Simulation summary

DFT-PBEsol gives InGaAsP [Pm, monoclinic] (2/2 SL) a mean bond length at the As site for 4-fold coordination of 2.534 Å and a mean bond length at the P site for 4-fold coordination of 2.463 Å.

PBE+D3(BJ) predicts that a sheet of InS (two layers, turned 180°, S over S) has a valence band maximum below the vacuum level of 6.20 eV.

revTPSS gives a sheet of GeC (two layers, parallel, C over C) a calculated electronic band gap of 1.56 eV.

DFT-PBE gives Ru₂Ni₂GeSi₃ [Pm, monoclinic] a ρ of 7.437 g cm⁻³, a ⟨d_NN⟩ of 2.367 Å, a unit cell dimension a of 5.637 Å, a lattice parameter b of 3.070 Å, a c-axis length of 6.146 Å and a lattice parameter β (conventional cell) of 90.25 degrees.

PET-OMAD-S (machine-learned potential) gives NbSiC₂ [P6₃mc, hexagonal] a formation energy of 0.12 eV atom⁻¹.

PBE0@PBE gives a sheet of Si3H (two layers, turned 180°, H over H) an E_vac − E_CBM of 3.12 eV.

DFT-PBE gives CsLaHfZrO6 [Cm] (1 + 1 superlattice) (remark: doubtful) an electron effective mass m* of 0.80 m0.

GLLB-SC gives MoWS₃Se [P3m1, trigonal] (2/2 SL) a hole effective mass m_h* harmonically averaged over directions of 0.816 m0.

GFN1-xTB (tight binding) predicts that Nb₂MoWS₂Se₆ [Pmm2, orthorhombic] (1/1 SL) has a V/N of 17.9 Å³ per atom.

GLLB-SC gives AlGaAs2 [P3m1] (1 + 1 superlattice) an electron effective mass m* of 0.09 m0.

HSE06@PBE predicts that a sheet of BiSbSTe2 has a calculated E_g^dir of 1.542 eV.

BLYP+D3(BJ) predicts that InAlAsBi [Pmm2, orthorhombic] has a V/N of 30.2 Å³ per atom.

DFT (LDA) gives PdNiSiGe [P2₁, monoclinic] (2/2 SL) a formation energy of -0.44 eV atom⁻¹.

PBE+D3(BJ) predicts that a nanosheet of SnS₂ (bilayer, parallel stacking, S over Sn) has an E_vac − E_CBM of 5.40 eV.

HSE06@PBE gives a nanosheet of WSe₂ a valence band maximum below the vacuum level of 5.29 eV.

DFT-PBEsol predicts that NaAsSe2 [Cm] has a V/N of 24.2 Å³ per atom. Experiment gives NaAsSe2 (Pc) a volume of 25.47 Å³/atom (100 K, diffraction).

DFT-r2SCAN gives HfZrTi₂N₄ [P2/m, monoclinic] (2/2 SL) a calculated electronic band gap of 0.00 eV.

PET-OMAD-S (machine-learned potential) gives PtPdSiGe [Pc, monoclinic] (2/2 SL) a VRH shear modulus G of 52.80 GPa and a modulus of elasticity (Hill average) of 142.4 GPa.

DFT (LDA) predicts that SnSi2GeO8 [P-4m2] (2 + 2 superlattice) has a hole effective mass m_h* harmonically averaged over directions of 2.304 m0.

BLYP+D3 predicts that wurtzite MgSe [P63mc] has a formation energy of -1.57 eV atom⁻¹. In the lab, MgSe (phase not stated) shows a formation enthalpy of -65.2 kcal/mol (298 K).

rSCAN gives MgZnCd₂Te₄ [Pmm2, orthorhombic] (1/1 SL) an electron effective mass m* of 0.13 m0.

MS2 gives Hf₂Zr₂CN₃ [C2/m, monoclinic] (2/2 SL) (remark: doubtful: it includes the strain energy of another functional's geometry) a formation energy of -1.69 eV atom⁻¹.

DFT-PBE predicts that Li₄Cu₂GeSb [P-4m2, tetragonal] (1/1 SL) has a ρ of 4.982 g cm⁻³, a ⟨d_NN⟩ of 2.626 Å, a unit cell dimension a of 4.323 Å, a c-axis length of 6.230 Å, a mean bond length at the Ge site for 8-fold coordination of 2.589 Å and a mean bond length at the Sb site for 8-fold coordination of 2.744 Å.

DFT-r2SCAN gives YRhAs [I4₁md, tetragonal] a density of states within about 0.4 eV of the Fermi energy of 0.461 states/eV per atom.